Calculated properties

According to HSE06, Ni2LaSi in R-3m has a computed E_gap of 0.0 eV.

At the r²SCAN+D3(BJ)-ATM level, SnHfS2Se2 in Cm (-1.5% uniaxial strain parallel to [001]) (remark: doubtful: the gap is so narrow that the bands may be crossed or inverted) shows a computed E_gap of 0.1 eV.

According to HSE06+D3(BJ), ScSiSe3 in R-3 has a computed E_gap of 1.9 eV.

According to Stillinger-Weber (force field), Cd2ZnSeTe2 in Cmc21 has a Hill-averaged shear modulus G_H of 25.00 GPa, a VRH Young's modulus of 64.85 GPa, a Poisson's ratio ν_H in the Hill approximation of 0.297, an isotropic aggregate V_P of 3.866 km/s, a speed of sound (shear waves, polycrystal) of 2.078 km/s and a θ_D from elastic constants of 222.7 K.

At the PBEsol level, PtNi2Sc3 in P-3m1 shows a heat of formation of -0.7 eV atom⁻¹.

At the PET-MAD-S 1.6 (machine-learned potential) level, TaNi2Al in Fm-3m (+1% biaxial strain in the (001) plane, other dimensions held) (remark: without LO-TO splitting) shows a highest phonon wavenumber at q = 0 (without LO–TO splitting) of 282 cm^-1.

At the r²SCAN+D3(BJ) level, Ga4Te2SeS in R3m shows a conduction-band effective mass of 0.18 m0.

According to PET-OMat-S (machine-learned potential), InGa3BBi5 in R3m has an atomic volume of 32 A^3/atom.

According to DD-RSH-CAM, Al2GaBN4 in I-4 (under biaxial strain of -3% in the (001) plane, other dimensions fixed) has a computed E_gap of 5.2 eV.

At the PBEsol level, AuBa2O2Cl in R-3m shows a heat of formation of -2.1 eV atom⁻¹.

According to r²SCAN+SOC, La2Ag3AuSi4 in C222 has a density of states within about 0.2 eV of the Fermi energy of 0.240 states/eV per atom.

At the r²SCAN level, Au3Na2KC6 in C2/m shows a heat of formation of 0.1 eV atom⁻¹.

At the PBEsol level, Co4P4SeS3 in R3 shows a conduction-band effective mass of 1.83 m0.

At the TM level, In3BN2P2 in P-4m2 (under biaxial strain of +1.5% in the (001) plane, other dimensions fixed) shows a density of states within about 0.2 eV of the Fermi energy of 0.117 states/eV per atom, a ΔE vs. the undeformed cell of 5.111 meV/atom and a direction-averaged in-plane stress σ_ip (positive for tension) of 3.437 GPa.

According to PBEsol, GaScMg in P63/mmc has a softest optical mode frequency at q = 0 (negative if unstable) of 97.94 cm^-1.

At the r²SCAN level, SnCu2Au2Sb in I4mm ((001) plane strained biaxially by -2%) (remark: without LO-TO splitting) shows a highest phonon wavenumber at q = 0 (without LO–TO splitting) of 170 cm^-1.

According to HSE06, RuBaAs in P4/nmm has a density of states within about 0.2 eV of the Fermi energy of 0.489 states/eV per atom, a Hill-averaged shear modulus G_H of 20.01 GPa, a VRH Young's modulus of 50.06 GPa, a stiffness matrix element C11 of 122.5 GPa, a stiffness matrix element C12 of 24.93 GPa and a stiffness matrix element C13 of 10.82 GPa.

According to rSCAN, NiCaGe in P4/nmm has a density of states within about 0.2 eV of the Fermi energy of 0.684 states/eV per atom.

At the r²SCAN level, Mo3NiSe8 in R-3 (remark: doubtful) shows a theoretical density of 6.781 g/cm3, an avg. NN distance r_NN of 2.571 Å, a length of lattice vector a of 8.793 Å, a unit-cell edge length c of 10.73 Å and a mean bond length between the Ni site and its 6 nearest neighbours of 2.577 Å.

According to PBEsol, C49 HfSi2 in Cmcm (pressure: 8 GPa) has a softest optical mode frequency at q = 0 (negative if unstable) of 128.1 cm^-1.

According to CHGNet 0.3.0 (machine-learned potential), CuCo3Ta2 in R-3m (sheared by +6.75% between the [0001] and [1-100] axes) has a softest optical mode frequency at q = 0 (negative if unstable) of -74.96 cm^-1.

According to WC, rock salt SrO (under biaxial strain of +2.4% in the (110) plane, other dimensions fixed) has a computed E_g (direct) of 3.295 eV. As measured, SrO (Fm-3m) has a smallest direct gap of 5.79 eV (at X, at an unstated temperature, by optical measurements, on a single crystal).

At the PBEsol level, Ni2ZrLaGe2 in P-3m1 shows a density of states within about 0.2 eV of the Fermi energy of 0.597 states/eV per atom.

At the r²SCAN level, Ta2Pd3Ru3Si4 in I4/mmm shows a theoretical density of 10.89 g/cm3, an avg. NN distance r_NN of 2.544 Å, a length of lattice vector a of 4.088 Å, a unit-cell edge length c of 20.02 Å, a mean Ru–neighbor distance (13 nearest neighbors) of 2.747 Å and a mean Pd–neighbor distance (13 nearest neighbors) of 2.747 Å.